Within HSE06, the (110) facet of MgRuCoGe (space group F4̄3m) (10.4 Å thick layer) is found to have a calculated bandgap of 0.00 eV.

Within HSE06, Y₂TaNbN₄O₂ (space group Pm) is found to have a calculated bandgap of 3.40 eV.

The (100) facet of Pb₃Sn₂S₄Se (space group I4mm) (6.2 Å thick layer) was studied in HISS+SOC (remark: doubtful: the cells may differ in a second way, such as a distortion that only some of them made, so their differences needn't come from the stated change), where its CBM depth below vacuum equals 3.93 eV.

Within TM, a film, in (100) orientation, of SrScIn (thickness ≈ 7 Å, indices referred to the ordered cell, Sn substituted for the outermost In) is found to have an electron work function of 3.23 eV.

Within r2SCAN+rVV10, the (010) surface of Fe2PtNi4 (space group Cm) (3.9 Å film) (remark: doubtful: it includes the strain energy of another functional's geometry) is found to have a surface formation energy of 2.59 J m-2.

Ca4Zn4AsP3H4 (space group Cm) was studied in PBEsol, where its formation energy equals -0.72 eV/atom.

The (001) surface of BaSe3 (space group Cmcm) (14.6 Å film) was studied in r²SCAN, where its surface formation energy equals 0.24 J m-2.

Within r2SCAN+D3(BJ), the (001) facet of Au₃InSb₂ (space group I4/mmm) (8.6 Å thick layer) is found to have a surface formation energy of 0.49 J m-2.

Within WC, the (010) facet of VNbO₄ (space group Pbcn) (11.5 Å thick layer) is found to have a magnetic moment per atom of 0.33 μ_B/atom.

Within PBEsol, Ti substituting for Mn (TiMn) (next to 8 Al and 4 Mn) in Mn₅Al₈ (space group R3m) (1 out of 10) is found to have an energy of substitution of 0.02 eV.

A neutral Nb vacancy in ScNbB3 (space group Cmcm) (50-atom cell, from the pure elements) was studied in SevenNet-0 (machine-learned potential), where its formation energy E_f equals 3.45 eV.

Within PBEsol, RuIr2Co (space group P4/mmm) is found to have a lowest ω_opt(Γ) (< 0 if imaginary) of 113.8 cm⁻¹.

The (111) facet of La₂NiGa₆ (space group Fm3̄m) (15.3 Å thick layer) was studied in HSE06 (remark: doubtful: it includes the strain energy of another functional's geometry), where its surface formation energy equals 1.18 J m-2.

Sc₃Zn₂In (space group P4/mmm) was studied in r²SCAN, where its calculated bandgap equals 0.00 eV.

Cu₂IrBr₆ (space group R3̄) was studied in r2SCAN+D3(BJ), where its mass density equals 6.171 g/cm^3, its mean nearest-neighbor separation equals 2.514 Å, its a equals 6.444 Å, its cell parameter along the c axis equals 17.93 Å and its average distance between Cu and its 6 nearest neighbours equals 2.613 Å.

Within PBEsol, ZnInAsTe (space group R3m) is found to have a formation energy of -0.29 eV/atom.

The (001) facet of Cs₂MnSnTe₄ (space group Fddd) (19.0 Å thick layer) was studied in HISS, where its CBM depth below vacuum equals 3.23 eV.

LaCoBC (space group P4/nmm) was studied in TM, where its density of electronic states g(E) within roughly 0.2 eV on either side of the Fermi level equals 0.845 states/eV per atom, its near-EF spin polarization equals -50.42 % and its maximum spin magnetic moment on a single atom equals 0.493 μ_B.

The (112̄0) facet of CaNiSi₂ (space group P6₃/mmc) (3.8 Å thick layer) was studied in r2SCAN+rVV10, where its surface formation energy equals 1.41 J m-2.

A neutral vacancy on the Ni sublattice (VNi) in Sc₂IrNi₃ (space group R3̄m) (simulation box of 24 atoms) was studied in r²SCAN, where its density of electronic states g(E) within roughly 0.4 eV on either side of the Fermi level equals 0.862 states/eV per atom.

Within r2SCAN+D3(BJ), AuBiSbF₁₂ (space group P1) is found to have a calculated bandgap of 0.00 eV.

The (100) facet of HfNi₇As₂ (space group I4/mmm) (3.7 Å thick layer) was studied in r²SCAN, where its density of electronic states g(E) within roughly 0.2 eV on either side of the Fermi level equals 0.390 states/eV per atom.

Within HSE06, the (101) surface of NbIr (space group P4/mmm) (9.1 Å film) (remark: doubtful: it includes the strain energy of another functional's geometry) is found to have a surface formation energy of 2.60 J m-2.

The (110) facet of Ba₄Bi₂S (space group C2/m) (8.9 Å thick layer) was studied in HISS+SOC, where its ionization energy equals 2.88 eV.

As substituting for O (AsO) (site 2 of 4) in strontium metatantalate (SrTa₂O₆) (space group Pnma) (1 out of 24) was studied in evGW@r2SCAN (remark: doubtful), where its calculated largest energy gap near the Fermi level equals 2.287 eV. Experimentally, undoped SrTa2O6 (Pnma) has a band gap of 4.4 eV (powder, diffuse-reflection absorption spectroscopy).

Within HSE06, CsAlC₂O₆ (space group R3̄) is found to have a calculated largest energy gap near the Fermi level of 6.365 eV and a calculated gap between the highest occupied and lowest unoccupied levels of 6.365 eV.

Within HSE06, Ta substituting for Mg (Ta_Mg) in MgV₂O₄ (space group I4₁/amd) (1 out of 4) (remark: not the ground state) is found to have a near-EF spin polarization of 99.58 %, a M_tot per cell of 19 μ_B and a maximum spin magnetic moment on a single atom of 1.991 μ_B.

Within LDA, PtAu (space group Pmmn) is found to have a V/N of 15.7 Å3/atom.

Within mBEEF, RaIrPtSe₄O₂ (space group C2) is found to have a density of electronic states g(E) within roughly 0.4 eV on either side of the Fermi level of 0.677 states/eV per atom.

Ti₅Ru₄Rh (space group P4/mmm) was studied in r2SCAN+rVV10, where its V/N equals 14.3 Å3/atom.

Within PBEsol, Cl substituting for S (ClS) in Al₂SSe₂ (space group I4₁md) (1 out of 6) (remark: doubtful) is found to have a M_tot per cell of 0.111 μ_B and a maximum spin magnetic moment on a single atom of 0.015 μ_B.

Within HSE06, SrPbCuO₃ (space group C2/c) (remark: doubtful: it includes the strain energy of another functional's geometry) is found to have a formation energy of -1.37 eV/atom.